Calculated properties

At the GGA-PBEsol level, hexagonal CsBC [P6₃/mmc] shows a ΔE_f of 0.71 eV per atom. At the HSE level, tetragonal IrO₂ [P4₂/mnm] (uniaxial strain ∥ [100]: +1%) shows a theoretical band gap E_g of 0.00 eV. In experiments on unstrained IrO2 (rutile, P42/mnm), the band gap is 0 eV (metallic, no gap). At the GLLB-SC level, monoclinic ordered Cd₀.₂₅Zn₀.₇₅Se₀.₅Te₀.₅ [Cm] shows a hole effective mass (harmonic mean over directions) of 0.246 mₑ. At the GGA-PBEsol level, orthorhombic ordered Zr₂Si₀.₅Ge₀.₅ [Imma] shows a density of states within about 0.4 eV of the Fermi energy of 0.697 states/eV per atom, a polycrystalline shear modulus in the Voigt-Reuss-Hill approximation of 59.93 GPa, an aggregate Young's modulus Y (VRH) of 155.3 GPa, a Voigt-Reuss-Hill Poisson ratio ν_VRH of 0.295, a polycrystalline longitudinal elastic wave velocity v_l of 5.557 km/s and a transverse acoustic velocity v_T in polycrystalline form of 2.995 km/s. According to SOGGA, Ta4C [I41/amd] (on the lattice of V4C) has a theoretical band gap E_g of 0.00 eV. At the GGA-PBEsol level, rhombohedral ordered SnS₀.₂₅Se₀.₅Te₀.₂₅ [R3m] (keeping the Ge₄SSe₂Te lattice) (remark: doubtful: it relaxed to a cell whose proportions differ from the given one's by over 8%) shows a theoretical band gap E_g of 0.00 eV. According to GGA-PBEsol, tetragonal Mg₂YPd₂ [I4/mmm] (keeping the Mg₂YNi₂ lattice) has a lowest zone-center optical phonon frequency (negative if imaginary) of 104.7 cm⁻¹. At the r²SCAN level, cubic Ag₃TaSe₄ [P4̄3m] shows a hole effective mass (harmonic mean over directions) of 0.666 mₑ. At the r²SCAN level, HfZrO4 [Pc] shows a ΔE_f of -3.77 eV per atom. According to r²SCAN, monoclinic Pb₂CrSbO₆ [C2/m] has a V/N of 12.5 Å³ per atom. At the M08-HX level, monoclinic LiC₂N₂Br [C2/m] shows a theoretical band gap E_g of 8.53 eV. According to PET-OMat-S (machine-learned potential), monoclinic SbTe₂ [C2/m] has a V/N of 33.8 Å³ per atom. At the r²SCAN level, NbFe4Au [F-43m] shows a V/N of 13.5 Å³ per atom. According to evGW0@r²SCAN, monoclinic ordered Cd₀.₂₅Hg₀.₂₅Zn₀.₅S [Cm] has a theoretical band gap E_g of 2.19 eV. According to HSE, rhombohedral LuNiF₆ [R3̄] (keeping the LuRhF₆ lattice) has a maximum site-projected spin moment of 0.888 μB. At the GGA-PBEsol level, MgCd4Te5 [I-4m2] (-3% biaxial strain in the (001) plane, other dimensions held) shows a ΔE vs. the undeformed cell of 17.73 meV/atom and a half-trace of the in-plane stress tensor (compression negative) of -2.974 GPa. At the PET-OMat-S (machine-learned potential) level, Ir5RhSi4 [C2/m] (remark: without LO-TO splitting) shows an ω_max(Γ) of 459 cm⁻¹. At the GGA-PBEsol level, K2NiF4-type Sr₂TiO₄ (under +1.5% shear between [001] and [110]) shows a lowest zone-center optical phonon frequency (negative if imaginary) of 113.9 cm⁻¹, an average lattice thermal conductivity at 300 K of 5.349 W m-1 K-1, an in-plane (⊥ c) lattice thermal conductivity at 300 K of 5.780 W m-1 K-1, a c-axis phonon thermal conductivity κ_ph at T = 300 K of 4.488 W m-1 K-1 and a mean κ_lat of the monoisotopic crystal at T = 300 K of 5.367 W m-1 K-1. In experiments on Sr2TiO4 (I4/mmm), the thermal conductivity is 2.9 W/(m K) (film, 200 nm, along c, 295 K, time-domain thermoreflectance). According to HSE, tetragonal Li₃NbO₄ [I4/mmm] (+1.5% biaxial strain parallel to (110), zero out-of-plane strain) has a theoretical band gap E_g of 2.69 eV. At the HSE level, tetragonal TlInSeBr₆ [I4̄] shows a theoretical band gap E_g of 2.52 eV. According to GGA-PBEsol, hexagonal Sc₂As [P6̄2m] (remark: doubtful) has a ρ(300 K) of 136.1 micro-ohm cm. At the N12 level, Sr2Mg4Pt2SnPb [Amm2] shows a density of states within about 0.4 eV of the Fermi energy of 0.559 states/eV per atom and a ΔH_mix relative to SrMg₂PtSn (I4mm) and SrMg₂PtPb (I4mm) of 1.805 meV/atom. At the PET-OMat-S (machine-learned potential) level, hexagonal BaAgSi [P6₃/mmc] shows a lowest zone-center optical phonon frequency (negative if imaginary) of 53.69 cm⁻¹. According to LDA, cubic TaCr₂Mn [F4̄3m] (remark: without LO-TO splitting) has an ω_max(Γ) of 285 cm⁻¹. At the HSE level, orthorhombic ordered Rb₀.₅Li₀.₅F [Cmcm] shows a lowest zone-center optical phonon frequency (negative if imaginary) of 74.17 cm⁻¹. At the GGA-PBEsol level, orthorhombic TaWAl [Fmm2] (remark: without LO-TO splitting) shows an ω_max(Γ) of 344 cm⁻¹. At the TM level, tetragonal Ti₃Rh₂Ag [P4/mmm] (remark: doubtful) shows a ΔE_f of -0.45 eV per atom. At the GW (G₀W₀@PBEsol) level, Sr2ZrO4 [Pbam] shows a theoretical band gap E_g of 5.14 eV. According to r²SCAN, Nb4AsP3 [Pmm2] has a lowest zone-center optical phonon frequency (negative if imaginary) of 88.53 cm⁻¹. At the GGA-PBEsol level, monoclinic Sr₂YSbO₆ [C2/m] shows a lowest zone-center optical phonon frequency (negative if imaginary) of 70.61 cm⁻¹, an average ε_∞ of 4.029 and a long-wavelength index of refraction (isotropic average) of 2.007. At the LDA level, trigonal CsLiZrF₆ [P312] shows a ΔE_f of -3.62 eV per atom. According to RPA@r²SCAN, ZrRhNiGa [F-43m] has a ΔE_f of -0.68 eV per atom.